Computed values

According to GW (G₀W₀@PBE), 2H β-gallium selenide has a theoretical electronic band gap of 1.79 eV. In experiments on it, the band gap is 1.98 eV (295 K, optical absorption). At the PBEsol level, ordered CuIn₀.₇₅Ga₀.₂₅O₂ [P3̄m1, #164] (biaxially strained by +1.5% in the (0001) plane, cell otherwise fixed) shows a strain-induced change in total energy of 4.130 meV per atom and a mean biaxial stress (tension positive) of 3.669 GPa. At the PBE level, Ni₃Al (trinickel aluminide) [Fm3̄m, #225] shows a cell parameter a of 5.672 angstrom, a theoretical density of 7.390 g/cm³ and an average nearest-neighbour interatomic distance of 2.456 angstrom. As measured, Ni3Al (Pm-3m) has a density of 7.5 g/cm³. According to GW (G₀W₀@LDA), SrCl₂ (strontium chloride) [Pnnm, #58] has a theoretical electronic band gap of 7.96 eV. As measured, SrCl2 (Fm-3m) has a band gap of 7.5 eV. At the r2SCAN level, Li2AgP [P63/mmc] (at 3 GPa) shows a cell parameter a of 4.276 angstrom, a lattice constant c of 7.439 angstrom, a theoretical density of 4.307 g/cm³, an average nearest-neighbour interatomic distance of 2.468 angstrom, a smallest first-neighbour distance of silver of 2.469 angstrom and a longest Ag–neighbour distance in the first coordination sphere of 2.768 angstrom. According to LDA, Cd6S3Se2Te [Cm] (+1% uniaxial strain along [100]) has a longest Cd–neighbour distance in the first coordination sphere of 2.756 angstrom and a mean ε_trans of -0.370 %. At the LDA level, K₄ZnP₂ [C222₁, #20] (ε_biax = +1.5% in the (001) plane) shows a me* of 0.24 m_e. According to PET-MAD-S 1.6 (machine-learned potential), NaAgBr₂ [P3m1, #156] has an E_f of -1.22 eV per atom.